DFT results

Crystal & Space group & Case & Functional & Remark & Result & experiment \\
\hline
RuIn3 & P42/mnm, no. 136 & - & LAK & - & formation energy from the elements -0.3 eV/atom & - \\
Pd3P2S8 & P-3m1, no. 164 & - & revPBE+D3 & - & formation energy from the elements -0.3 eV/atom & - \\
PbVO3Cl & Pnma, no. 62 & - & r²SCAN0 & - & volume 16 Å^3/atom & - \\
LiI & Fm-3m & - & vdW-DF2 & - & volume 29 Å^3/atom & volume = 27.00 Å³/atom (diffraction) \\
perovskite RbCoF3 & - & - & BLYP & the highest of several & ωLO(Γ) 397 cm-1 & - \\
monoclinic TaNi3 & - & - & revTPSS & - & lattice constant a 4.481 Å; lattice parameter b 5.054 Å; c-axis length 8.523 Å; β angle 100.87 ° & a = 4.532, b = 5.125, c = 8.632 Å (quoted cell, on the paper's own axes) \\
Sr2YbNbO6 & P21/c & - & B3LYP & - & calculated energy gap 4.6 eV & - \\
Rb3Ta2AsS11 & Cc, no. 9 & - & MS2 & - & lattice constant a 14.537 Å; lattice parameter b 13.174 Å; c-axis length 9.725 Å; β angle 98.42 ° & - \\
LuFe2O4 & R-3m, no. 166 & - & vdW-DF3-opt2 & - & spin moment of iron 3.32 Bohr magnetons & - \\
Dy2O3 & Ia-3, no. 206 & - & r²SCANh & 4f levels left out & calculated energy gap 5.3 eV & band gap = 5.0 eV \\
cubic SrCl2 & - & - & SCAN & - & isotropic modulus of rigidity 19.1 GPa; E_iso 49.8 GPa; ν_iso 0.303; elastic modulus C11 81.1 GPa; elastic modulus C12 22.8 GPa; elastic modulus C13 22.8 GPa & shear modulus = 14.41 GPa (fluorite, single crystal, 298 K, isotropic Hill average from single-crystal elastic constants, Brillouin scattering), Poisson's ratio = 0.313 (fluorite, 300 K, Hill average of single-crystal constants, pulse ultrasonic elastic constants), C11 = 70.2 GPa (195 K, ultrasonic pulse echo), C12 = 17.3 GPa (195 K, ultrasonic pulse echo) \\
xenotime TmPO4 & - & - & SCAN & without LO-TO splitting & highest phonon wavenumber at q = 0 (without LO–TO splitting) 1073 cm-1 & highest zone-centre phonon = 1061 cm⁻¹ (295 K, micro-Raman) \\
SrHI3O9 & P21/c & on the r2SCAN structure & PBE0 & - & calculated smallest direct gap 5.32 eV & - \\
ordered Ba0.5Sr0.5TiO3 & Fm-3m, no. 225 & - & AM05 & - & volume 12 Å^3/atom & - \\
AuSe & C2/m, no. 12 & - & B3LYP & it relaxed far from the starting structure & lattice constant a 20.088 Å; lattice parameter b 3.746 Å; c-axis length 6.565 Å; β angle 95.35 ° & a = 8.363 Å (powder X-ray diffraction, on the paper's own axes) \\
AlB2-type ZrB2 & P6/mmm, no. 191 & - & LDA & - & elastic modulus C33 470 GPa; elastic modulus C44 275 GPa; elastic modulus C66 271 GPa & C33 = 436 GPa (single crystal, 300 K, rectangular parallelepiped resonance), C44 = 247.5 GPa (single crystal, 300 K), C66 = 255.4 GPa (single crystal, 300 K, rectangular parallelepiped resonance) \\
yttrium aluminum garnet (Y3Al5O12) & - & - & PBE & - & lattice constant a 12.109 Å & a = 12.01 Å \\
MoSi2-type OsAl2 & - & - & HSE06 & - & calculated smallest direct gap 2.08 eV & - \\
RbClO3 & R3m & - & r²SCAN+rVV10 & - & cohesive energy E_coh 3.02 eV/atom & - \\
CsCuS6 & P-1, no. 2 & - & optB86b-vdW & - & formation energy from the elements -0.4 eV/atom & - \\
karelianite (V2O3) & - & - & r2SCAN & - & spin moment of vanadium 1.37 Bohr magnetons & ordered moment = 1.2 μB (for V) \\
TlInP2Se6 & P-1 & - & r2SCAN & - & calculated smallest direct gap 1.95 eV & - \\
WTe2 & Pmn21, no. 31 & - & rVV10 & without LO-TO splitting & highest phonon wavenumber at q = 0 (without LO–TO splitting) 222 cm-1 & - \\
Ba4B11O20F & Cmc21, no. 36 & structure relaxed at the r²SCAN level & r²SCAN0 & - & calculated smallest direct gap 7.74 eV & - \\
cubic CaTiO3 & - & - & PBE & - & lattice constant a 3.880 Å & a = 3.81 Å (perovskite (E2_1), indexed as cubic perovskite type) \\
Na2SiO3 & Cmc21, no. 36 & - & PBE0 & - & calculated energy gap 6.5 eV & - \\
layered LiVO2 & R-3m & - & BEEF-vdW & - & lattice constant a 2.893 Å; c-axis length 14.855 Å & a = 2.841, c = 14.75 Å (layered) \\
Yb2CdS4 thiospinel & - & - & HSE06, corrected for spin-orbit coupling & - & formation energy from the elements -1.7 eV/atom & - \\
sylvanite (AgAuTe4) & - & - & B3LYP & - & isotropic modulus of rigidity 12.4 GPa; E_iso 30.9 GPa; ν_iso 0.243; elastic modulus C11 45.9 GPa; elastic modulus C12 13.2 GPa; elastic modulus C13 16.2 GPa & - \\
RbFeMo2O8 & P-3m1 & - & PBE+D3 & D3 may have made this false & spin moment of iron 3.77 Bohr magnetons & RbFeMo2O8 (P-3): ordered moment = 3.9 μB (for Fe) \\
rocksalt SrO & Fm-3m, no. 225 & - & r²SCAN+D3 & - & elastic modulus C33 193 GPa; elastic modulus C44 55.3 GPa; elastic modulus C66 55.3 GPa & C44 = 59 GPa (rock salt, single crystal) \\
LiGaS2 & Pna21 & - & vdW-DF2 & - & calculated energy gap 2.5 eV & optical gap = 4.02 eV (at 80 K, from a Tauc plot of absorption, on a single crystal) \\